| Formula | Space group | System | lab value | Theory | Remark | Result |
|---|---|---|---|---|---|---|
| ordered ReSe1.5Te0.5 | P-6m2 | - | - | MS2 | - | mean density of states in a window of roughly ±0.4 eV centred on EF 0.832 states/eV per atom |
| B2 rhodium aluminide | - | -1% biaxial strain parallel to (111) | - | PBEsol | - | lowest optical-branch frequency at the BZ center (negative for an imaginary mode) 280.2 cm-1 |
| magnesium boron nitride | P4/mmm | - | - | rVV10 | without LO-TO splitting | highest Γ-point phonon frequency 1714 cm-1 |
| calcium pyrovanadate | P-1 | - | - | r²SCAN | - | volume per atom 13.2 Å³ per atom |
| w-boron nitride | - | +1% (11-20) biaxial strain, out-of-plane dimension fixed | BN (hexagonal (layered), P63/mmc): smallest direct gap = 6.42 eV (film, 300 K, photocurrent excitation spectroscopy) | TASK | - | calculated Eg (direct) 9.641 eV |
| bismuth diselenide | Ibam | - | - | r²SCAN | - | mean density of states in a window of roughly ±0.4 eV centred on EF 0.223 states/eV per atom |
| SrCu2GeP | I4mm | - | - | r²SCAN | - | ρ 6.065 g/cm3; mean NN distance 2.588 Å; cell length a 4.159 Å; cell length c 10.08 Å; mean distance d_avg of the 4 nearest atoms from the Cu site 2.445 Å |
| Mg7S3SeTe3 | R3m | - | - | PET-OMat-S (machine-learned potential) | - | G_Hill 14.75 GPa; Young's modulus (Voigt–Reuss–Hill average) 39.58 GPa; elastic stiffness c11 65.03 GPa; elastic stiffness c12 30.73 GPa; elastic stiffness c13 27.06 GPa; elastic stiffness c33 76.02 GPa |
| CaZnAg4 | F-43m | fixed CaMgAg4 cell | - | LDA | - | calculated band gap 0.00 eV |
| Nb5Ga | Cmmm | - | - | PET-OMAD-S (machine-learned potential) | without LO-TO splitting | highest Γ-point phonon frequency 219 cm-1 |
| Cs2Ga2BiAsO | Cm | - | - | r2SCAN+rVV10 | - | average electron effective mass 0.26 m_e |
| InGa4P5 | R3m | -2% uniaxial strain along [0001] | - | GFN1-xTB (tight binding) | - | volume per atom 22.8 Å³ per atom |
| Rb2NiO2 | I4/mmm | - | - | r2SCAN+rVV10 | - | calculated band gap 1.75 eV |
| CsPdH3 | P6_3/mmc | - | - | LDA | without LO-TO splitting | highest Γ-point phonon frequency 1473 cm-1 |
| Sr3BN3 | P4/mmm | - | - | r2SCAN+SOC | - | average electron effective mass 0.32 m_e |
| K2CrH5 | P4/mmm | - | - | WC | - | net spin moment 0.00 μB/atom |
| Cd2MnI2Cl4 | C2/m | - | - | r2SCAN+rVV10 | - | average electron effective mass 0.48 m_e |
| In2Ga2STe3 | P3m1 | +3% biaxial strain in the (0001) plane, other dimensions held | - | HSE06+D3(BJ) | - | calculated Eg (direct) 0.619 eV; strain energy per atom 14.67 meV per atom; ⟨σ∥⟩ (tension positive) 2.651 GPa |
| ordered Mg0.25Cd0.75Se0.25Te0.75 | R3m | - | - | PET-OMat-S (machine-learned potential) | - | G_Hill 13.65 GPa; Young's modulus (Voigt–Reuss–Hill average) 36.36 GPa; elastic stiffness c11 58.20 GPa; elastic stiffness c12 27.04 GPa; elastic stiffness c13 23.28 GPa; elastic stiffness c33 61.37 GPa |
| orthorhombic lanthanum tantalate | - | +3% (100) biaxial strain, out-of-plane dimension fixed | - | HSE06 | - | mean NN distance 2.037 Å; shortest La–X distance (X in the first shell) 2.410 Å; largest La–ligand distance in the first coordination shell 3.204 Å |
| strontium aluminate | P6_322 | - | SrAl2O4 (P21): volume = 13.71 Å³/atom (diffraction) | MS2 | - | volume per atom 14.0 Å³ per atom |
| Sr2GeSe4 | P2_1/m | fixed Sr2GeS4 cell | unstrained Sr2GeSe4 (Ama2): band gap = 2.0 eV (optical) | LDA | - | calculated band gap 1.05 eV |
| Ti2CSi MAX phase | - | +1% biaxial strain parallel to (0001) | - | PET-MAD-S 1.6 (machine-learned potential) | without LO-TO splitting | highest Γ-point phonon frequency 584 cm-1 |
| Al5Ga | C2 | - | - | r²SCAN | - | volume per atom 22.8 Å³ per atom |